Computed values

With HSE06@PBE, we obtain for In2S3 (R-3m) (fixed Sb2S3 cell) a calculated energy gap of 1.38 eV. In experiments on unstrained In2S3 (beta, tetragonal, I41/amd), the band gap is 2.0 eV (single crystal, optical absorption).
With DFT (PBEsol), we obtain for cubic AlLaO3 (Pm-3m) (+3% uniaxial strain along [110]) a calculated energy gap of 3.10 eV. In experiments on unstrained AlLaO3 (perovskite), the band gap is 5.6 eV (d-state bandgap).
Calculations on ClIIn2 (Amm2) with revPBE yield a calculated energy gap of 1.02 eV.
With PBE+D3(BJ), we obtain for MoS2Te2Ti (P-6m2) a calculated energy gap of 0.00 eV.
With HSEsol, we obtain for Ge3N8Si3 (P-6) a calculated energy gap of 4.62 eV.
With PBE+D3(BJ), we obtain for SSe3Sn2 (P3m1) a calculated energy gap of 0.54 eV.
With HSEsol, we obtain for Hf2KLaO6 (Amm2) a calculated energy gap of 5.06 eV.
With PBE0@PBE, we obtain for HfPtSi (F-43m) a calculated energy gap of 2.13 eV.
Calculations on Mo2Ta2W (C2/m) with DFT (r2SCAN) yield a calculated energy gap of 0.00 eV.
Calculations on AlGa3P4 (Pmm2) (+1.12% shear, axes [100] and [010]) with PBE0@PBE (remark: doubtful: the k-points may have missed a band edge, or a crossing of bands) yield a calculated energy gap of 2.85 eV.
Calculations on MgTe2Zn (P3m1) with DFT (r2SCAN) yield a calculated energy gap of 2.04 eV.
Calculations on C2GaNb (P63mc) (ε_biax = -1.5% in the (11-20) plane) with WC (remark: doubtful: the gap is so narrow that the bands may be crossed or inverted) yield a calculated energy gap of 0.11 eV.
With DFT (PBEsol), we obtain for a two-dimensional (2D) nanosheet of ClCrO a calculated energy gap of 0.58 eV.
Calculations on BaO6PbTi2 (P4/mmm) with DFT (PBEsol) yield a calculated energy gap of 1.85 eV.
With HSE06@PBE, we obtain for NbO5Ta (Pmm2) (ε_biax = -1% in the (100) plane) a calculated energy gap of 3.83 eV.
With DFT (PBE), we obtain for HfO2 (P3121) a calculated energy gap of 4.43 eV. Measurements on HfO2 (phase not stated) find a band gap of 5.6 eV (approximate, gate dielectric).
Calculations on MoTe2 (P21/m) (+3% biaxial strain in the (001) plane) with r2SCAN+rVV10 yield a calculated energy gap of 0.00 eV. Experiment gives MoTe2 (1T', P21/m) an optical gap of 0.06 eV (monolayer, mechanically exfoliated, approximate, FTIR absorption).
Calculations on S2Se4Sn3 (P3m1) (+1.5% axial strain in the [1-100] direction) with HSE06@PBE yield a calculated energy gap of 1.23 eV.
With DFT (PBEsol), we obtain for F2HNa (R-3m) (-3.6% axial strain in the [0001] direction) a calculated energy gap of 6.84 eV.
With hybrid DFT (HSE06), we obtain for tetragonal perovskite O3PbTi a calculated energy gap of 3.20 eV.
Calculations on CaInP2Rb (P-4m2) (+2.4% biaxial (001) strain at constant perpendicular cell length) with HSE06@PBE yield a calculated energy gap of 1.38 eV.
Calculations on CaCl2-type O2V with PBE+D2 yield a calculated energy gap of 0.00 eV. Measurements on O2V (P21/c) find a band gap of 0.6 eV.
Calculations on ScBi2GaO6 (R3) (-0.5% uniaxial strain along [0001]) with B3LYP yield a calculated energy gap of 4.67 eV.
Calculations on B3 AgBr (ε_biax = +1.5% in the (001) plane) with GFN1-xTB (tight binding) yield a calculated energy gap of 2.58 eV. Experimentally, unstrained AgBr (phase not stated) has a band gap of 2.7 eV (50 K).